Calculated properties

Formula, Symmetry, Case, Functional, Remark, Calculated smallest valence-to-conduction band gap at the same k-point [eV], experiment
ordered Hf0.5Zr0.5TeSe, -, two-dimensional (2D) nanosheet, DFT-HSE06, "doubtful: the step to a band edge, which was taken from another method's bands, may not hold here", 0.301, -
ordered GeTe0.5Se0.5, -, "two-dimensional (2D) nanosheet, +1% uniaxial strain along a shortest lattice vector", rSCAN, -, 1.010, -
rhombohedral diindium trioxide, -, +1.5% biaxial strain in the (0001) plane, PBE0@PBE, -, 3.260, "unstrained In2O3 (cubic bixbyite, Ia-3): band gap = 2.9 eV"
Cs4P3Cl3, Cm, -, DFT-PBEsol, -, 0.639, -